{"compound": "Na₅Mg₃Mn₂Se₁₀", "space_group": "C2/m, #12", "method": "r2SCAN meta-GGA", "volume per atom [A^3/atom]": 21.9}
{"compound": "K₆MnS₄", "space_group": "P6₃mc, #186", "method": "r2SCAN+rVV10", "volume per atom [A^3/atom]": 28.7, "experiment": "volume = 29.33 Å³/atom (diffraction)"}
{"compound": "KLaS₂", "space_group": "R3̄m, #166", "method": "r2SCAN+rVV10", "volume per atom [A^3/atom]": 28.7, "experiment": "volume = 28.79 Å³/atom (300 K, diffraction)"}
{"compound": "double perovskite Ba₂EuNbO₆", "space_group": "Fm3̄m, #225", "method": "DFT (PBE)", "volume per atom [A^3/atom]": 15.8}
{"compound": "rock-salt CaTe", "space_group": "Fm3̄m, #225", "system": "no spin", "method": "r2SCAN meta-GGA", "volume per atom [A^3/atom]": 32.5, "experiment": "CaTe (Fm-3m): volume = 31.93 Å³/atom (diffraction)"}
{"compound": "Na₂SnSe₂", "space_group": "P3̄m1, #164", "method": "r2SCAN+rVV10", "volume per atom [A^3/atom]": 26.2}
{"compound": "AuPH", "space_group": "C2/c, #15", "method": "r2SCAN meta-GGA", "volume per atom [A^3/atom]": 30.9}
{"compound": "Ra₂PdWO₆", "space_group": "Fm3̄m, #225", "method": "r2SCAN meta-GGA", "volume per atom [A^3/atom]": 14.7}
{"compound": "SnP₂S₆", "space_group": "R3, #146", "method": "optB86b-vdW", "volume per atom [A^3/atom]": 22.6}
{"compound": "Y4Ir2CuBr2", "space_group": "I4/mmm", "method": "DFT (PBE)", "volume per atom [A^3/atom]": 24.3}
{"compound": "ordered Na₂.₅Li₀.₅Bi", "space_group": "P4̄m2, #115", "method": "r2SCAN+rVV10", "volume per atom [A^3/atom]": 25.6}
{"compound": "Ta2Si", "space_group": "Pnma", "method": "DFT (PBE)", "volume per atom [A^3/atom]": 16.5}